Calculated properties

Formula, Space group, Functional, Remark, Result, experimental value
NaSc(SO₄)₂, R3, r2SCAN+rVV10, -, theoretical smallest direct gap 5.34 eV, -
IrAsSe, P2₁3, HSE, -, theoretical smallest direct gap 2.55 eV; theoretical band gap including spin-orbit coupling 2.05 eV, -
calcium fluoride, Pnma, HSE, -, theoretical smallest direct gap 10.02 eV, CaF2 (Fm-3m): smallest direct gap = 12.1 eV (far-UV reflectance)
Cu2GaBSe4, I-4, HSE, -, theoretical smallest direct gap 2.11 eV, -
Na₂CuTaS₄, I-42m, HSE, -, theoretical smallest direct gap 2.82 eV, -
RbGaO₂, Pna2₁, r²SCAN, -, theoretical smallest direct gap 3.78 eV, -
CsSm₂CuSe₄, Cmcm, HSE, 4f levels left out, theoretical smallest direct gap 1.80 eV, -
RbAu(IO₃)₄, C2, HSE, -, theoretical smallest direct gap 3.75 eV, band gap = 2.5 eV
copper chromium disulfide, R3m, r2SCAN+rVV10, -, theoretical smallest direct gap 1.27 eV, "CuCrS2 (R3m): smallest direct gap = 1.21 eV (nanostructure, UV-vis-NIR absorption)"
K₂MgPdF₆, C2/m, HSE, -, theoretical smallest direct gap 4.17 eV, -
PtSnS, Pmn21, HSE, -, theoretical smallest direct gap 1.35 eV, -
LiMnAs, R-3m, HSE, -, theoretical smallest direct gap 2.15 eV, -
ErSeI, Pmmn, HSE, 4f levels left out, theoretical smallest direct gap 2.88 eV, -
KCuS, P4/nmm, r2SCAN+rVV10, -, theoretical smallest direct gap 0.96 eV, -
tellurium dioxide, P3₁21, HSE, -, theoretical smallest direct gap 3.85 eV, "TeO2 (alpha-TeO2 (paratellurite), P41212): smallest direct gap = 3.79 eV (powder, diffuse reflectance spectroscopy)"
CuZn2AlS4, I-42m, HSE, -, theoretical smallest direct gap 3.02 eV; crystal density 3.76 g/cm^3; decomposition energy ΔEd (compound minus competing phases) 1 meV per atom, -